{"formula": "TiZn2Al5", "sg": "C2/m", "case": "-2% biaxial strain in the (010) plane", "xc": "MACE-MPA-0 (machine-learned potential)", "remark": "doubtful", "strain energy [meV/atom]": 5.760, "mean in-plane stress (negative in compression) [GPa]": -3.163}
{"formula": "Ta2NbW5", "sg": "#69", "xc": "DFT (PBEsol)", "average volume per atom [Å3/atom]": 16}
{"formula": "alpha-TiAu", "case": "+0.8% uniaxial strain along [001]", "xc": "DFT (PBEsol)", "density of states N(E) averaged over approximately E_F ± 0.2 eV [states/eV per atom]": 0.509, "average v_F [10⁵ m/s]": 4.046, "strain energy [meV/atom]": 0.395, "tension-positive uniaxial stress [GPa]": 0.927}
{"formula": "W2Cu5Pt7Pd2", "sg": "#121", "xc": "r2SCAN meta-GGA", "average volume per atom [Å3/atom]": 14}
{"formula": "ScMnCu2", "sg": "#123", "xc": "MACE-MPA-0 (machine-learned potential)", "remark": "doubtful: it relaxed to a cell whose proportions differ from the given one's by over 8%", "elastic stiffness c44 [GPa]": 67.19, "Poisson's ratio (Voigt–Reuss–Hill average)": 0.349, "polycrystalline longitudinal sound velocity [km/s]": 4.599, "S-wave velocity of the polycrystalline material [km/s]": 2.213, "Debye temperature from elastic constants [K]": 301.5}
{"formula": "CoNiAgCu", "sg": "#25", "xc": "MACE-MPA-0 (machine-learned potential)", "formation enthalpy [eV atom⁻¹]": 0.3}
{"formula": "Pt5Ni3", "sg": "#119", "xc": "MACE-MPA-0 (machine-learned potential)", "wavenumber of the lowest-lying optical phonon at the Brillouin zone centre (negative if imaginary) [cm^-1]": 80.17}
{"formula": "NaScTe2", "sg": "#194", "xc": "HSE06 hybrid DFT", "formation enthalpy [eV atom⁻¹]": -1.4}
{"formula": "V6CrGe", "sg": "#200", "case": "+1.2% uniaxial strain along [001]", "xc": "DFT (PBEsol)", "density of states N(E) averaged over approximately E_F ± 0.2 eV [states/eV per atom]": 0.848, "strain energy [meV/atom]": 1.578, "tension-positive uniaxial stress [GPa]": 3.336}
{"formula": "BaAu2AlSn", "sg": "#129", "xc": "TM", "average volume per atom [Å3/atom]": 24}
{"formula": "AgMnSe2", "sg": "R3m", "xc": "DFT-LDA", "remark": "doubtful: it relaxed to a cell whose proportions differ from the given one's by over 8%", "computed band gap [eV]": 0.0}
{"formula": "D03-ordered triiron aluminide", "case": "-1.2% uniaxial strain along [111]", "xc": "DFT-LDA", "density of states N(E) averaged over approximately E_F ± 0.2 eV [states/eV per atom]": 1.246, "average v_F [10⁵ m/s]": 1.540, "spin polarization ratio near the Fermi energy [%]": 50.00, "largest local spin magnetic moment μ_spin [Bohr magnetons]": 2.134, "observed": "unstrained Fe3Al (ordered bcc, Fm-3m): ordered moment = 2.14 μB (for Fe, Fe site with eight Fe neighbours)"}
{"formula": "Nb7Cr", "sg": "I4/mmm", "xc": "optB86b-vdW", "average volume per atom [Å3/atom]": 17}
{"formula": "CsTlIn2ICl3", "sg": "#8", "xc": "r2SCAN meta-GGA", "volumetric mass density [g/cc]": 4.496, "nearest-neighbor distance averaged over all atoms [Å]": 2.979, "a [Å]": 13.42, "cell length b [Å]": 10.39, "cell parameter along the c axis [Å]": 9.285, "lattice parameter β (conventional cell) [degrees]": 114.1}
{"formula": "Sn5Se7", "sg": "#12", "xc": "DFT-LDA", "remark": "doubtful: it includes the strain energy of another functional's geometry", "formation enthalpy [eV atom⁻¹]": -0.4}
{"formula": "Cd2SeS", "sg": "#26", "xc": "GW (G₀W₀@PBEsol)", "computed band gap [eV]": 1.5}
{"formula": "delafossite silver aluminate", "sg": "#166", "case": "-0.8% uniaxial strain along [1-100]", "xc": "HSE06 hybrid DFT", "computed band gap [eV]": 2.9, "observed": "unstrained AgAlO2 (R-3m): optical gap = 3.6 eV (powder, diffuse reflectance)"}
{"formula": "Mg4Sn3GeAs8", "sg": "#1", "case": "+2% uniaxial strain along [001], other dimensions held", "xc": "mBEEF", "computed band gap [eV]": 1.0}
{"formula": "CO2", "sg": "Fm-3m", "case": "at 4 GPa", "xc": "BEEF-vdW", "average volume per atom [Å3/atom]": 8, "observed": "CO2 (Pa-3) at ambient pressure: volume = 14.82 Å³/atom (150 K, diffraction)"}
{"formula": "MnFe3", "sg": "#123", "xc": "HSE06 hybrid DFT", "computed band gap [eV]": 0.0}
{"formula": "Hf2NbGa2", "sg": "#127", "xc": "DFT (PBEsol)", "elastic stiffness c33 [GPa]": 206.7, "elastic stiffness c44 [GPa]": 111.2, "Poisson's ratio (Voigt–Reuss–Hill average)": 0.247, "polycrystalline longitudinal sound velocity [km/s]": 4.917, "S-wave velocity of the polycrystalline material [km/s]": 2.848, "Debye temperature from elastic constants [K]": 359.7}
{"formula": "Ba2LuRuO6", "sg": "#225", "case": "started as R-3", "xc": "r2SCAN meta-GGA", "remark": "not the ground state", "net spin moment [μ_B/atom]": 0.3}
{"formula": "HgZn5S5Se", "sg": "#156", "case": "-0.8% uniaxial strain along [0001]", "xc": "M11", "computed band gap [eV]": 6.7}
{"formula": "Hf5Os4Co", "sg": "P4/mmm", "xc": "HSE12s", "computed band gap [eV]": 0.0}